Task: estimate the HSE06@PBE result for scheelite-type HfSiO4 (space group I41/a).
Answer: theoretical direct band gap 7.142 eV

Task: estimate the DFT (PBEsol) result for SnAg2Y (space group Fm-3m).
Answer: mean atomic volume 20.6 Å³/atom

Task: estimate the DFT-LDA result for Li (space group Im-3m).
Answer: average DOS within approximately ±0.2 eV of the Fermi level 0.484 states/eV per atom and mean Fermi velocity ⟨vF⟩ 8.136 10⁵ m/s

Task: estimate the DFT (PBEsol) result for rock-salt SrO (under biaxial strain of -2% in the (001) plane).
Answer: lowest Γ-point phonon frequency excluding acoustic modes (imaginary reported as negative) 162.5 cm-1

Q: What does PET-OMAD-S (machine-learned potential) give for Ta2ZrC3 (space group I4/mmm)?
A: The E_f is -0.80 eV per atom.

Task: estimate the DFT (PBEsol) result for GaBP2 (space group P3m1) (under biaxial strain of +2.4% in the (0001) plane).
Answer: cell parameter a 3.572 Å, cell parameter along the c axis 5.872 Å, mass per unit volume 3.647 g/cm³, average distance from each atom to its closest neighbor 2.094 Å, min. P–1NN distance 1.978 Å and longest P–neighbour distance in the first coordination sphere 2.339 Å

Task: estimate the DFT (r2SCAN) result for GaInBP3 (space group Imm2).
Answer: mass per unit volume 4.265 g/cm³, average distance from each atom to its closest neighbor 2.243 Å, cell parameter a 3.682 Å, lattice parameter b 3.683 Å, cell parameter along the c axis 16.55 Å and mean radius of the first coordination shell around the phosphorus site 2.273 Å

Task: estimate the PET-OMAD-S (machine-learned potential) result for cubic CdF2.
Answer: Hill-averaged shear modulus GH 28.43 GPa, Hill-averaged Young's modulus 78.27 GPa, elastic stiffness constant C11 175.2 GPa, elastic stiffness constant C12 71.22 GPa, elastic stiffness constant C44 18.52 GPa and ω_max(Γ) of the simulation cell 389.1 cm-1
Experiment gives it a shear modulus of 32.62 GPa (fluorite, 295 K, Hill average of single-crystal constants, ultrasonic pulse), a C11 of 182.7 GPa, a C12 of 68 GPa (fluorite, single crystal, 300 K, ultrasonic) and a C44 of 21.7 GPa (fluorite, single crystal, 300 K, ultrasonic).

Q: What does DFT (PBEsol) give for CuAu-ordered GaAlAs2 (space group P-4m2) (-3.6% uniaxial strain along [001], other dimensions held)?
A: The energy difference ΔE with respect to the unstrained lattice is 10.24 meV per atom and the σ (uniaxial, tension positive) is -4.023 GPa.

Task: estimate the DFT (PBEsol) result for bcc Na (P = 6 GPa).
Answer: B0 27 GPa
Experimentally, Na (Im-3m) at ambient pressure has a bulk modulus of 6.6 GPa (isothermal).

Task: estimate the DFT (PBEsol) result for Cu.
Answer: cell parameter a 3.568 Å, mass per unit volume 9.290 g/cm³, average distance from each atom to its closest neighbor 2.523 Å and average distance from Cu to its 12 nearest neighbors 2.523 Å
Experimentally, it has a = 3.61 Å (cubic) and a density of 8.95 g/cm³ (fcc, 293 K).

Task: estimate the DFT (PBEsol) result for ordered Ba0.25Sr0.75O (space group Pm-3m).
Answer: mass per unit volume 5.365 g/cm³, average distance from each atom to its closest neighbor 2.619 Å, cell parameter a 5.237 Å, average distance from Sr to its 6 nearest neighbors 2.619 Å and average distance from Ba to its 6 nearest neighbors 2.619 Å